We ran DFT-r2SCAN on GaCoMn2 (Imm2) (remark: the magnetic order is undecided) and found that its largest atomic moment is 3.53 μB, its magnetisation is 0.00 T, its size of the spin polarisation at Fermi level is 0.00 % and its lead of parallel spins over the best other order is -98 meV per magnetic atom. As measured, GaCoMn2 (F-43m) has a net moment of 0.512 μB/atom (at 2 K, by magnetometry, on a single crystal).